First-principles data

Within PBEsol, CuNiCo2 (I4/mmm, #139) is found to have a mean atomic volume of 10.6 Å^3/atom.
PbSiGe2 (R3m, #160) was studied in PBEsol, where its mean atomic volume equals 26.0 Å^3/atom.
Within LDA, GaBN2 (P-4m2, #115) is found to have a mean atomic volume of 8.4 Å^3/atom.
Within PET-MAD-S 1.6+D3(BJ) (machine-learned potential), TiSrO3 (Amm2, #38) (at 4.5 GPa) is found to have a mean atomic volume of 11.5 Å^3/atom. When TiSrO3 (Pm-3m) at ambient pressure is measured, the volume is 11.91 Å³/atom (diffraction).
AlGaInN3 (Cm, #8) (-1.5% isotropic strain within the (001) plane) was studied in PBEsol, where its mean atomic volume equals 12.2 Å^3/atom.
NbTiN2 (P-6m2, #187) (+2% [0001] uniaxial strain) was studied in optB88-vdW, where its mean atomic volume equals 10.3 Å^3/atom.
ordered Al0.75In0.25N (P-43m, #215) (at 3 GPa) was studied in PET-MAD-S 1.6 (machine-learned potential), where its mean atomic volume equals 11.4 Å^3/atom.
TiNb3O8 (C222, #21) was studied in PBEsol, where its mean atomic volume equals 11.6 Å^3/atom.
theta-TaN (P-6m2) was studied in PBE, where its mean atomic volume equals 10.9 Å^3/atom. As measured, it has a volume of 10.78 Å³/atom (diffraction).
rutile NbO2 was studied in MACE-MPA-0 (machine-learned potential), where its mean atomic volume equals 12.2 Å^3/atom. Experimentally, NbO2 (I41/a) has a volume of 11.59 Å³/atom (diffraction).
TiZrHfS6 (P3m1, #156) was studied in PBE, where its mean atomic volume equals 18.4 Å^3/atom.
Within PET-OMat-S (machine-learned potential), α-ZrSi (Pnma) is found to have a mean atomic volume of 17.7 Å^3/atom. When it is measured, the volume is 17.41 Å³/atom (diffraction).
Within PET-OMAD-S (machine-learned potential), GeSi2 (C2/c, #15) (-3.6% isotropic strain within the (001) plane) is found to have a mean atomic volume of 19.7 Å^3/atom.
Pd3Nb2Se8 (Pbam) (+1% biaxial strain in the (001) plane) was studied in r²SCAN, where its mean atomic volume equals 23.8 Å^3/atom.
Within PET-OMAD-S+D3(BJ) (machine-learned potential), CuLaOS (P4/nmm, #129) is found to have a mean atomic volume of 15.6 Å^3/atom. When it is measured, the volume is 17.00 Å³/atom (diffraction).
Within PBEsol, In2O3 (Pnma, #62) is found to have a mean atomic volume of 11.9 Å^3/atom. In the lab, In2O3 (R-3c) shows a volume of 12.61 Å³/atom (diffraction).
Within PBEsol, B2AsSb (P-4m2) is found to have a mean atomic volume of 15.6 Å^3/atom.
Within r²SCAN+rVV10, PtRb2C2 (P-3m1, #164) is found to have a mean atomic volume of 25.7 Å^3/atom. As measured, it has a volume of 26.08 Å³/atom (diffraction).
antiperovskite InLa3N was studied in SevenNet-l3i5 (machine-learned potential), where its mean atomic volume equals 27.2 Å^3/atom. As measured, InLa3N (Pm-3m) has a volume of 26.96 Å³/atom (diffraction).
AgBaLaTeO6 (F-43m) was studied in PBE, where its mean atomic volume equals 15.0 Å^3/atom.
ordered PtNiGe0.5Si1.5 (Pm, #6) (-1.6% isotropic strain within the (100) plane) was studied in PBEsol, where its mean atomic volume equals 13.7 Å^3/atom.
Within PBE, TiO2 (P6222, #180) is found to have a mean atomic volume of 20.2 Å^3/atom. When TiO2 (P42/mnm) is measured, the volume is 10.41 Å³/atom (diffraction).
Nb6SiC2N3 (Amm2, #38) (+1.6% [001] uniaxial strain) was studied in PBE, where its mean atomic volume equals 12.3 Å^3/atom.
Within SCAN, paraelectric NbLiO3 (R-3c, #167) is found to have a mean atomic volume of 10.8 Å^3/atom. When it is measured, the volume is 10.29 Å³/atom (diffraction).